Compound & Space group & Theory & Calculated electronic band gap [eV] & measured \\
\hline
LaOI & #129 & HSE06 & 4.53 & optical gap = 4.82 eV (powder, diffuse reflectance edge) \\
SrMg$_{2}$N$_{2}$ & #164 & DD-RSH-CAM with spin-orbit coupling & 3.32 & - \\
KNbS$_{2}$ & #194 & HSE06 & 1.28 & - \\
Ra3Fe4CrO12 & C2 & r2SCAN+U & 2.13 & - \\
TlAtF$_{6}$ & #156 & r2SCAN & 4.39 & - \\
WIrGa & #216 & HSE06 & 0.15 & - \\
Bi$_{2}$Se$_{3}$ & #167 & r2SCAN+rVV10 & 0.83 & Bi2Se3 (tetradymite, R-3m): band gap = 0.27 eV (298 K) \\
K3BeF5 & I4/mcm & HSE06 & 8.64 & - \\